First-principles data

[B3LYP] β-MgMoO₄: computed band gap = 5.60 eV; vs experiment: optical gap = 4.97 eV (the energy at which the edge's Urbach tails converge, from 100 to 500 K, by optical absorption, on a single crystal)
[HSE06 with spin-orbit coupling] rocksalt NaF (space group Fm3̄m, No. 225), at the r2SCAN geometry: computed band gap = 8.61 eV; vs experiment: band gap = 12.0 eV (NaCl structure, approximate value)
[LDA] Bi3FeMo2O12 (space group C2/c) (remark: of the electrons alone, at long wavelengths): real part of the refractive index = 2.64, double refraction = 0.197
[optB86b-vdW] Si: a = 5.457 Å; vs experiment: a = 5.43 Å (face-centred cubic)